With DFT (PBEsol), we obtain for monoclinic Ca5CdO6 (Cm, no. 8) (+0.75% axial strain in the [100] direction) (remark: doubtful) a hole effective mass mh* harmonically averaged over directions of 2.084 m₀.

Calculations on delafossite CuAlO2 (R-3m, no. 166) with PBEsol+U+D3 (remark: doubtful) yield a hole effective mass mh* harmonically averaged over directions of 2.886 m₀. Experiment gives it a hole mass of 0.6 m_e (delafossite 3R, single crystal, in the basal plane, 300 K, ARPES).

Calculations on GaAl2N3 (Cm) (-1.2% uniaxial strain along [100]) with GLLB-SC yield a hole effective mass mh* harmonically averaged over directions of 0.676 m₀.

Calculations on monoclinic HfTiO4 (P2_1/m, no. 11) ((010) biaxial strain, ε = -2.4%) with DFT (PBE) (remark: doubtful) yield a hole effective mass mh* harmonically averaged over directions of 1.835 m₀.

Calculations on orthorhombic Y2BiNbO7 (Imma, no. 74) with DFT (PBE) yield a hole effective mass mh* harmonically averaged over directions of 2.499 m₀.

Calculations on tetragonal LaLuAl2O6 (P4/mmm, no. 123) (at 1.5 GPa) with rSCAN (remark: doubtful) yield a hole effective mass mh* harmonically averaged over directions of 1.371 m₀.

Calculations on monoclinic Mg2Cd6S3Se5 (Cm, no. 8) ((001) biaxial strain, ε = -2%) with DFT (PBE) yield a hole effective mass mh* harmonically averaged over directions of 0.341 m₀, an E_strained − E_unstrained of 4.977 meV/atom and an average in-plane stress (tensile positive) of -1.346 GPa.

With DFT (PBEsol), we obtain for tetragonal CaAl2HfO6 (P4/mmm, no. 123) (with the lattice vectors of SrAl2HfO6) (remark: doubtful) a hole effective mass mh* harmonically averaged over directions of 0.819 m₀.

Calculations on hexagonal SiC (P-6m2, no. 187) ((0001) biaxial strain, ε = +3.6%) with r²SCAN+rVV10 (remark: doubtful) yield a hole effective mass mh* harmonically averaged over directions of 0.730 m₀. In experiments on SiC (6H, P63mc), the hole mass is 1 m_e (p-type, Hall measurements).

With DFT (PBEsol), we obtain for monoclinic InAl2GaPAs3 (Pm, no. 6) (remark: doubtful) a hole effective mass mh* harmonically averaged over directions of 0.171 m₀.

With DFT (PBEsol), we obtain for rhombohedral CdZrO3 (R3c, no. 161) (+3% axial strain in the [1-100] direction) a hole effective mass mh* harmonically averaged over directions of 2.431 m₀, an E_strained − E_unstrained of 6.514 meV/atom and an axial stress under uniaxial loading (tensile positive) of 5.500 GPa.

Calculations on Zn2SO4 (P2/c) (-1.5% biaxial strain in the (001) plane) with PBE+D3(BJ) yield a hole effective mass mh* harmonically averaged over directions of 0.666 m₀, an E_strained − E_unstrained of 1.600 meV/atom and an average in-plane stress (tensile positive) of -1.149 GPa.